Simulation summary

TlFe₂Se₂ in C2/m | r2SCAN | V/N 21 Å3/atom
LiEuYF6 in P312 | r2SCAN (remark: the magnetic order is undecided) | maximum atomic magnetic moment μ_max 6.77 Bohr magnetons | magnetisation μ_0M 0.59 T | energy gain of the FM state over the most stable alternative spin configuration 0.0 meV per magnetic atom
β-SbO2 in C2/c | HSE06 | computed direct gap E_g^dir 3.55 eV | computed electronic band gap E_g with SOC included 3.48 eV; vs experiment: SbO2 (phase not stated): optical gap 2.95 eV (UV spectroscopy); SbO2 (Pna21): band gap 3.26 eV (powder, UV-vis absorption at room temperature)
CaPbTc2O6 in Pmn21 | r2SCAN | maximum atomic magnetic moment μ_max 1.53 Bohr magnetons | magnetisation μ_0M 0.00 T | energy gain of the FM state over the most stable alternative spin configuration -265 meV per magnetic atom
LiAlSiSe₄ in I4̄ | r²SCAN+rVV10 | net magnetic moment μ 0.0 Bohr magnetons per atom
Cs2MnI4 in P21/m | r²SCAN+rVV10 | net magnetic moment μ 0.0 Bohr magnetons per atom
YbFe₄Ge₂ in P4₂/mnm | r2SCAN | V/N 15 Å3/atom; vs experiment: volume 14.47 Å³/atom (diffraction)
AgAl₃Te₅ in Cc | r2SCAN | heat of formation -0.5 eV/atom